Calculated properties

berndtite (SnS₂) [#164], ε_biax = -4.5% in the (0001) plane | rev-vdW-DF2 (remark: without LO-TO splitting) | maximum zone-center phonon frequency (no LO-TO splitting) 362 cm⁻¹ [observed: unstrained SnS2 (P-3m1): highest zone-centre phonon = 339 cm⁻¹ (single crystal, room-temperature far-infrared reflectivity)]
CrFe₂Ir₉ [#164] | DFT-r2SCAN | cell volume per atom 13.8 Å^3/atom
BaSbO₃ [#148], (112̄0) in-plane biaxial strain of -2.25%, no out-of-plane cell relaxation | DFT-r2SCAN (remark: without LO-TO splitting) | maximum zone-center phonon frequency (no LO-TO splitting) 639 cm⁻¹ [observed: unstrained BaSbO3 (breathing-distorted cubic perovskite, Fm-3m): highest zone-centre phonon = 672 cm⁻¹ (powder, Raman scattering)]
RbIr2As2 [I4/mmm] | MS2 (remark: doubtful: it includes the strain energy of another functional's geometry) | formation energy from the elements -0.41 eV per atom
AlIn₂Ga₂As₅ [#8] | PET-OMAD-S (machine-learned potential) | cell volume per atom 24.8 Å^3/atom
PbHg₃ZnS₅ [#160], constrained to the CdHg₃ZnS₅ lattice | DFT-PBEsol (remark: without LO-TO splitting) | maximum zone-center phonon frequency (no LO-TO splitting) 349 cm⁻¹
Na₃Li₃TePo₂ [#44], +1.5% axial strain in the [001] direction | DFT-HSE06 | computed lowest direct bandgap 2.479 eV
NbAu₂ [#191], under 12 GPa pressure | DFT-HSE06 (remark: without LO-TO splitting) | maximum zone-center phonon frequency (no LO-TO splitting) 191 cm⁻¹
GeCSi₆ [#6] | TPSS | cell volume per atom 17.8 Å^3/atom
CaAgSeI [#166] | rVV10 | cell volume per atom 29.7 Å^3/atom
NaAgPtCl6 [P312] | M06-SX | cell volume per atom 25.2 Å^3/atom
Zr₃PdPt₂Zn₃In₃ [#44], under 10 GPa pressure | DFT-r2SCAN | computed energy band gap 0.00 eV